First-principles data

Zr2TiBeN (Cmcm) was studied in r²SCAN+rVV10, where its crystallographic density D_x equals 5.68 g/cm^3, its energy above the convex hull of competing phases equals 29 meV atom⁻¹, its cohesive energy equals 6.04 eV/atom and its Fermi-level density of states equals 0.58 per eV per atom. Within r2SCAN, cubic Ca4Ga3Al3O13 (P-43n) is found to have a static dielectric constant of 6.7. Within r²SCAN+rVV10 with independent particles and HSE06's gap, at long wavelengths, orthorhombic SnO (tin monoxide) (Cmcm) (gap: HSE06, wavelength: 589, thickness: 500) is found to have an index of refraction n(λ → ∞) at the independent-particle level of 2.21 and an IPA birefringence Δn(0) in the static limit of 0.176. Experimentally, SnO (P4/nmm) has a refractive index of 2.78 (at 589 nm). Within r²SCAN+rVV10, tetragonal NbZnSb (P4/nmm) is found to have a net spin moment of 0.00 μB/atom. A15 niobium-germanium was studied in r2SCAN, where its formation energy per atom equals -0.33 eV/atom. orthorhombic Y3Ge5 (Fdd2) was studied in r2SCAN, where its average volume per atom equals 21.5 Å³/atom. orthorhombic Zn3(BO3)2 (zinc orthoborate) (Pnnm) was studied in r2SCAN, where its calculated minimum direct energy gap equals 3.41 eV. Within r²SCAN+rVV10, Ba2TlSn4Bi (R-3m) is found to have a width of the energy window where the principal components of Re ε differ in sign of 0.00 eV, a chroma √(a*² + b*²) of 1, a CIE L* of 83, an a* of -1, a b* value of 1 and a minimum ħω_p over polarizations of 2.79 eV. Within r²SCAN+rVV10, trigonal NaAgSc2O4 (P-3m1) is found to have an average volume per atom of 12.6 Å³/atom. PbI2 (P42/nmc) was studied in DD-r²SCANH with spin-orbit coupling, where its calculated bandgap equals 2.12 eV. Experiment gives PbI2 (P-3m1) a band gap of 2.55 eV. tetragonal BaNiSn3 (I4mm) was studied in r2SCAN, where its formation energy per atom equals -0.49 eV/atom. NiGaGe (F-43m) (wavelength: 300, thickness: 10) was studied in PBEsol, for the best-conducting or the mean polarisation (remark: above a zero of ε1 at 1.71 eV that is too damped to count), where its lowest plasmon energy for the most conductive or the average polarisation equals 16.39 eV. Within HSE06+D3, triclinic Ga2Te5(NH2)2 (P1) is found to have a net spin moment of 0.00 μB/atom. Within HSE06, hexagonal BaI2 (barium iodide) (P-62m) is found to have a calculated minimum direct energy gap of 3.88 eV. Within r2SCAN, trigonal Hf2C (P-3m1) is found to have a formation energy per atom of -0.73 eV/atom. trigonal Sr6N3HI2 (P-3m1) was studied in r²SCAN+rVV10, where its highest value of the Brillouin figure n⁷p²/(ρv) equals 276.9 10⁻⁹ m² s/kg, its orientation-averaged dn/dp equals 11.46 10⁻³ per GPa, its maximum stress-optic constant C equals 6.45 per TPa and its maximum acousto-optic figure of merit M_2 for longitudinal waves equals 10.2 10⁻¹⁵ s³/kg. Within r2SCAN, trigonal Ta2Re (P-3m1) is found to have a net spin moment of 0.00 μB/atom. hexagonal LaBr (lanthanum monobromide) (P63/mmc) was studied in r²SCAN+rVV10, where its crystallographic density D_x equals 6.48 g/cm^3, its energy above the convex hull of competing phases equals -56 meV atom⁻¹, its cohesive energy equals 4.46 eV/atom and its Fermi-level density of states equals 0.41 per eV per atom. trigonal ScHg4H3 (P3m1) was studied in r²SCAN+rVV10, where its average volume per atom equals 17.3 Å³/atom. Within r2SCAN, tetragonal La2ZnO2Te2 (P-4m2) is found to have a formation energy per atom of -2.50 eV/atom. Within at 0 K, the Pockels tensor, rhombohedral KH3F4 (R-3c) is found to have a max. clamped EO coefficient r_ij of 0.00 pm/V, a maximum ratio of clamped n³r to the dielectric constant in the field direction of 0.00 pm/V and a constant-strain EO figure of merit n³r in the most favorable direction of 0.0 pm/V. cubic GeF4 (germanium tetrafluoride) (I-43m) was studied in r2SCAN, where its formation energy per atom equals -2.53 eV/atom. zavaritskite (BiOF) (P4/nmm) was studied in r²SCAN+D4, where its average volume per atom equals 14.4 Å³/atom. Measurements on BiOF (P4/nmm) find a volume of 14.66 Å³/atom (diffraction). Within a calculation of effective masses (r²SCAN on HSE06's structure, without spin-orbit coupling), MgSb2O6 (P-31m) is found to have a m_h* along the lightest direction of 1.61 m0, an effective hole mass m_h* along the direction of largest mass of 12.81 m0, a vertical energy spacing from the valence band edge to the next band below of 0.66 eV, a r2SCAN minimum direct CB1–CB2 splitting near the CBM of 3.37 eV and a closest approach in energy of the top valence band to the next lower band around the VBM of 0.02 eV.